| Crystal | Space group | System | measured | Theory | Remark | Result |
|---|---|---|---|---|---|---|
| GeHfSiTi | Pmmm, #47 | - | - | PET-OMAD-S (machine-learned potential) | - | wavenumber of the lowest-lying optical phonon at the Brillouin zone centre (negative if imaginary) 69.12 cm-1 |
| AsGa₄Sb₃ | Cm, #8 | +1% biaxial strain in the (001) plane | - | BLYP+D3 | - | strain energy 1.595 meV per atom; avg. in-plane stress (+ = tension) 0.861 GPa |
| Sn₂Te₈TiZr | - | 2D slab | - | PBEsol | - | electron work function 5.06 eV |
| NaMnAs | P4/nmm | - | - | AM05 | not the ground state | net magnetic moment μ 0.63 μ_B/atom |
| CuOSSr | Cmcm, #63 | - | - | PBEsol | - | electronic DOS in a window of about ±0.2 eV centered on the Fermi energy 0.185 states/eV per atom; VRH shear modulus G 31.43 GPa; VRH-averaged elastic modulus E 80.83 GPa |
| ClCu₂I | P4mm, #99 | - | - | PBE+D3(BJ) | doubtful | average electronic part of the relative permittivity 5.674; n_avg (long-wavelength limit, mean over directions) 2.382 |
| GeSe2 | - | sheet, +3.2% biaxial strain in its plane | - | PBE+D3 | - | VBM depth below vacuum 6.10 eV |
| Ge₃Si₅Sn₄ | Cm, #8 | +2% biaxial strain in the (010) plane | - | revPBE | - | average volume per atom 30.3 Å3/atom |
| AlAsPTl | Pmm2, #25 | - | - | PBEsol | - | wavenumber of the lowest-lying optical phonon at the Brillouin zone centre (negative if imaginary) 58.84 cm-1 |
| GeSiV₆ | P6̄m2, #187 | - | - | PBEsol | - | mass per unit volume 6.471 g/cm³; average nearest-neighbour interatomic distance 2.547 Å; lattice parameter a 5.264 Å; c-axis length 4.345 Å; Si-site bond length averaged over the 12 nearest neighbours 2.633 Å |
| BrCu | P6₃/mmc, #194 | - | BrCu (F-43m): formation enthalpy = -104.6 kJ/mol (298 K) | PET-MAD-S 1.6+D3(BJ) (machine-learned potential) | - | heat of formation -0.38 eV/atom |
| AuGaO3 | C2/c | - | - | SevenNet-0 (machine-learned potential) | - | average volume per atom 12.7 Å3/atom |
| Mo2SSe2Te | P3m1 | +0.75% biaxial strain in the (0001) plane | - | rSCAN | - | computed electronic band gap 0.42 eV |
| paramelaconite (Cu₄O₃) | - | -4.5% biaxial strain in the (001) plane, other dimensions held | unstrained Cu4O3 (I41/amd): ordered moment = 0.46 μB (single crystal, for Cu, single-crystal neutron diffraction) | WC | - | electronic DOS in a window of about ±0.4 eV centered on the Fermi energy 0.445 states/eV per atom; spin polarisation near the Fermi level 5.17 %; largest local magnetic moment (spin contribution) 0.188 Bohr magnetons |
| HfNbO₄ | R3̄m, #166 | - | - | MACE-MPA-0 (machine-learned potential) | - | heat of formation -3.05 eV/atom |
| Ga₂S₃ | R3̄, #148 | - | Ga2S3 (Cc): volume = 21.34 Å³/atom (294 K, diffraction) | PBE | - | average volume per atom 19.4 Å3/atom |
| HfNbSi₄W₂ | Pmm2, #25 | - | - | PBEsol | - | average volume per atom 15.6 Å3/atom |
| Al₃Ga₃PSb₅ | P3m1, #156 | - | - | LDA | - | average volume per atom 26.9 Å3/atom |
| TiSiO4 | P2 | +1% biaxial strain in the (010) plane | - | rigid-ion Morse (force field) | - | strain energy 0.622 meV per atom; avg. in-plane stress (+ = tension) 0.639 GPa |
| TlInI2 | P4/mmm | - | - | MACE-MPA-0 (machine-learned potential) | - | single-crystal elastic constant C44 5.92 GPa; ν_VRH 0.317; longitudinal sound velocity vl (polycrystalline) 2.100 km/s; transverse wave speed cT in a polycrystalline solid 1.087 km/s; Debye temperature ΘD from the average sound velocity 106.6 K |
| AgAu₂In₂ | P3m1, #156 | +3% biaxial strain in the (0001) plane | - | PBE+D3(BJ) | - | average volume per atom 20.6 Å3/atom |
| GaIn₃Se₂Te₂ | - | 2D slab, +2% uniaxial strain in its plane, at right angles to a shortest lattice vector, other dimensions held | - | LDA | doubtful | CBM depth below vacuum 4.62 eV |
| Al₃GaP₄ | Cm, #8 | on the lattice of GaAl3As4 | - | HSE06@PBE | - | computed electronic band gap 2.45 eV |
| HfWN2 | P-6 | - | - | PET-OMat-S (machine-learned potential) | - | compression modulus 286 GPa |
| PdPtSi₂ | P2₁/m, #11 | - | - | PBE | - | average volume per atom 15.4 Å3/atom |
| AlAs₃Ga₄P₂ | R3m, #160 | -0.5% biaxial strain in the (0001) plane | - | LDA | - | strain perpendicular to the (0001) plane 0.244 % |
| BaO₂ | Fm3̄m, #225 | - | BaO2 (I4/mmm): formation enthalpy = -629.7 kJ/mol, or -2.175 eV/atom (298 K) | MACE-MPA-0 (machine-learned potential) | - | heat of formation -1.40 eV/atom |
| hexagonal CdTe | - | at 1 GPa | CdTe (P63mc): band gap = 1.47 eV (film, UV-Vis absorption) | PBE+D3(BJ) | - | computed electronic band gap 0.85 eV |
| AgW₂ | Fmmm, #69 | -0.75% uniaxial strain along [100] | - | EAM (force field) | - | average volume per atom 16.8 Å3/atom |
| S₆Sn₂Ti | - | 2D slab | - | TPSS | - | CBM depth below vacuum 5.85 eV |
| Ga6AlP2As5 | R3m | +1% uniaxial strain along [0001] | - | GFN1-xTB (tight binding) | - | strain energy 0.728 meV per atom; uniaxial tensile stress (negative in compression) 1.002 GPa |
| InAlSb2 | P3m1 | - | - | PBE0 | - | computed Eg^dir 1.586 eV |